Simulation summary

niobium subcarbide (Nb₂C), (100) slab, thickness ~11 Å, Ta replacing the outermost Nb atoms by PBEsol -> density of states within about 0.2 eV of the Fermi level 0.827 states/eV per atom
MgBe2As2 (space group P-3m1), (11-20) surface, 15.1 Å film by HSE06@PBE -> ionization potential 4.74 eV
Mg2ZnAl2Si3N8 (space group Pm) by HSE06@PBE -> calculated band gap 3.64 eV
TiCo (space group R-3m) by PBE -> formation energy -0.35 eV/atom [experiment: TiCo (Pm-3m): formation enthalpy -0.428 eV/atom (298 K, direct synthesis calorimetry)]
As4 Ni3 Ti1 (space group No. 164), Ta on the Ti site, site fraction 1/4 by PBE -> density of states within about 0.4 eV of the Fermi level 0.487 states/eV per atom
Co3 Fe1 Ni3 Pt1 (space group No. 115) by PBEsol -> magnetic moment 1.24 μB/atom
CsSrBr3 (space group Cm) by LAK -> volume 42.5 Å³/atom
ordered MoS₁.₅Se₀.₅ (space group No. 12), isolated sheet, N = 2 layers by LDA -> calculated band gap 1.00 eV [experiment: MoS1.5Se0.5 (alloy, P63/mmc): optical gap 1.79 eV (1 layer, photoluminescence)]
Hf1 N3 V1 Zr1 (space group No. 156) by vdW-DF-cx (remark: doubtful: the cell's symmetry or starting geometry may have kept it from a lower structure) -> density of states within about 0.4 eV of the Fermi level 0.539 states/eV per atom
anatase-type zirconium oxide, (110) surface, 5.6 Å thin film by RPBE -> electron affinity 2.51 eV [experiment: ZrO2 (phase not stated): electron affinity 2.4 eV]
O3-potassium chromium disulfide by PBEsol -> largest spin moment on one atom 2.727 μB [experiment: ordered moment 3.04 μB (for Cr, powder neutron diffraction)]
Mn3Ge (space group Pm-3m), (111) surface, 8.3 Å film by PET-OMat-S (machine-learned potential) -> surface energy 1.68 J/m2